Computed values

We ran MACE-MPA-0 (machine-learned potential) on SrHg₂Ga₂ (#139) and found that its elastic constant C11 is 50.06 GPa, its elastic constant C12 is 32.07 GPa, its elastic constant C13 is 39.85 GPa, its elastic constant C33 is 62.52 GPa and its elastic constant C44 is -22.69 GPa.
When AlP (aluminium phosphide) (#136) is calculated with PBEsol, the calculated band gap is 1.67 eV. In experiments on AlP (F-43m), the band gap is 2.49 eV (300 K, indirect).
When Zn5STe4 (R3m) (+2.25% shear strain between [11-20] and [0001]) is calculated with Stillinger-Weber (force field), the lowest optical phonon at the zone centre (negative if imaginary) is 36.60 cm⁻¹.
We ran N12-SX on ordered Ba₀.₂₅Sr₀.₇₅O (#221) and found that its calculated band gap is 4.02 eV.
We ran SevenNet-0 (machine-learned potential) on NaBiTi₂O₆ (NBT) (#146) (on the lattice of NaBiHf2O6) (remark: without LO-TO splitting) and found that its top optical phonon is 735 cm⁻¹.
We ran CHGNet 0.3.0 (machine-learned potential) on Ti₆SeO₅ (#189) and found that its lowest optical phonon at the zone centre (negative if imaginary) is -48.98 cm⁻¹.
When CoNi₅ (#65) is calculated with PET-OMat-S (machine-learned potential), the shear modulus (Hill average) is 97.13 GPa, the Young's modulus (Hill average) is 250.2 GPa, the Poisson's ratio (Hill average) is 0.288, the longitudinal speed of sound in a polycrystal is 6.004 km/s, the transverse speed of sound in a polycrystal is 3.276 km/s and the elastic Debye temperature is 492.5 K.
We ran rVV10 on Zr3Se4Te2 (P-3m1) and found that its density of states within about 0.2 eV of the Fermi level is 0.232 states/eV per atom, its shear modulus (Hill average) is 19.64 GPa, its Young's modulus (Hill average) is 48.95 GPa, its elastic constant C11 is 86.23 GPa, its elastic constant C12 is 20.11 GPa and its elastic constant C13 is 13.25 GPa.
When Ba₂SnPbO₆ (#225) is calculated with r²SCAN (remark: doubtful: the cell and its end members may not have kept one structure), the energy of mixing from BaSnO3 and BaPbO3 in the Pm-3m structure is 2.429 meV/atom.
We ran PBEsol on TaMo₅ (#65) (+2% biaxial strain in the (001) plane) and found that its density of states within about 0.2 eV of the Fermi level is 0.516 states/eV per atom and its mean in-plane stress, positive in tension is 7.812 GPa.
We ran HSE06 on RuRh₄Al₅ (#123) and found that its bulk modulus is 219 GPa.
We ran r²SCAN on ScIrRh₆ (#225) and found that its volume is 14.2 Å³ per atom.
We ran PBEsol on Au₄AgIn (#12) and found that its volume is 17.5 Å³ per atom.
When ZrRh2Li (P4/mmm) (+2.4% shear strain between [110] and [001]) is calculated with PBEsol, the lowest optical phonon at the zone centre (negative if imaginary) is 121.6 cm⁻¹.
We ran r²SCAN on LiTiRhPb (#216) (+1% uniaxial strain along [001], other dimensions held) and found that its static permittivity is 35.9.
We ran HSE06+BSE on InNbO₄ (indium orthoniobate) (#14) and found that its binding energy of the lowest direct exciton is 0.462 eV and its refractive index at 589 nm with excitons is 2.371.
We ran revTPSS on CaSnTe2 (P4/mmm) (-3% biaxial strain in the (001) plane) and found that its volume is 30.3 Å³ per atom.
We ran PBEsol on Rb2SeF4Br2 (I4/mmm) and found that its elastic constant C33 is 22.52 GPa, its elastic constant C44 is 3.03 GPa, its Poisson's ratio (Hill average) is 0.366, its longitudinal speed of sound in a polycrystal is 2.450 km/s, its transverse speed of sound in a polycrystal is 1.125 km/s and its elastic Debye temperature is 127.9 K.
When Sr₂RuGa (#160) (at 4.5 GPa) is calculated with HSEsol, the lowest optical phonon at the zone centre (negative if imaginary) is 84.66 cm⁻¹.
When AlN (F-43m) is calculated with PBEsol, the volume is 10.5 Å³ per atom. Experiment gives AlN (P63mc) a volume of 10.43 Å³/atom (diffraction).
When ordered Hg₀.₅Zn₀.₅Se (#160) is calculated with r²SCAN+rVV10, the volume is 25.6 Å³ per atom.
When IrSF (P3m1) (at 4 GPa) is calculated with GW (G0W0 from r²SCAN), the calculated band gap is 2.19 eV.
When Cs₂CaTe₂ (#72) is calculated with LMBJ, the hole mass (harmonic mean over directions) is 1.458 m_e.
We ran BLYP on Nb₂Mn₃Si (#166) and found that its volume is 14.0 Å³ per atom.
When Cr₂GaC (chromium gallium carbide) (#160) is calculated with LAK, the density of states within about 0.2 eV of the Fermi level is 0.562 states/eV per atom and the mean Fermi velocity is 3.093 10⁵ m/s.
When FeNi₃ (#139) (on the lattice of FePd3) is calculated with PBEsol, the density of states within about 0.2 eV of the Fermi level is 1.273 states/eV per atom, the mean Fermi velocity is 2.117 10⁵ m/s, the spin polarisation near the Fermi level is -70.50 % and the largest spin moment on one atom is 3.149 μB. As measured, unstrained FeNi3 (Pm-3m) has an ordered moment of 2.75 μB (for Fe, neutron diffraction).
When HgAt₂ (#137) is calculated with PBEsol, the hole mass (harmonic mean over directions) is 0.187 m_e.
When Hf₂SnGeO₈ (#21) is calculated with HLE17, the hole mass (harmonic mean over directions) is 3.574 m_e.
We ran PBEsol on Cs₂VI₃F (#71) (+3% uniaxial strain along [010]) (remark: without LO-TO splitting) and found that its top optical phonon is 309 cm⁻¹.
When InGa₃PSb₃ (#38) is calculated with r²SCAN+D4, the energy of formation is -0.17 eV per atom.
When InVO4 (Cmcm) is calculated with PET-OMAD-S (machine-learned potential), the volume is 13.6 Å³ per atom. In the lab, it shows a volume of 13.53 Å³/atom (diffraction).
We ran SevenNet-l3i5 (machine-learned potential) on Na₂CuAs (#63) (+2% uniaxial strain along [001]) and found that its energy relative to the unstrained cell is 0.894 meV/atom and its uniaxial stress, positive in tension is 0.659 GPa.